1. Sn2GeSi5 [P-42m]: PBEsol bulk modulus B0 73 GPa
2. YCrO4 (yttrium chromate(V)) [I41/a], +2% (001) biaxial strain: PBE out-of-plane strain normal to (001) -1.874 %
3. zinc-blende SiSn: revTPSS (remark: doubtful: it includes the strain energy of another functional's geometry) total-energy difference E − E_P-3m1 -77.58 meV/atom
4. wurtzite boron nitride: PBEsol computed minimum direct band gap 8.199 eV; vs measured: BN (hexagonal layered, P63/mmc): smallest direct gap 6.36 eV (film, 300 K, photocurrent excitation spectroscopy)
5. W2GeSi3 [Pm], uniaxial [001] strain of +3%, laterally clamped: RPBE DOS near EF (about ±0.4 eV) 0.167 states/eV per atom
6. CoCuAl4 [R-3m]: PBE enthalpy of formation -0.26 eV per atom
7. rock-salt zirconium(III) nitride [Fm-3m], uniaxial [110] strain of -2.4%: optB88-vdW wavenumber of the lowest-lying optical phonon at the Brillouin zone centre (negative if imaginary) 474.9 1/cm
8. Sn6SSe5 [P2/m], on the lattice of Pb6SSe5: PBE computed energy band gap 0.00 eV
9. WO2Cl [P4/mmm], +1.6% biaxial strain in the (001) plane: LDA (remark: doubtful) unit cell dimension a 3.806 Å
10. SnGeSi10 [Cm]: r2SCAN volume 21.3 Å3/atom
11. BaSrTi2O6 (BST 50/50) [Imm2]: PBEsol volume 12.3 Å3/atom
12. ScIn2GaN4 [Cmmm], +0.75% uniaxial strain along [001]: PBE strain energy 0.332 meV/atom, uniaxial stress (tension positive) 1.363 GPa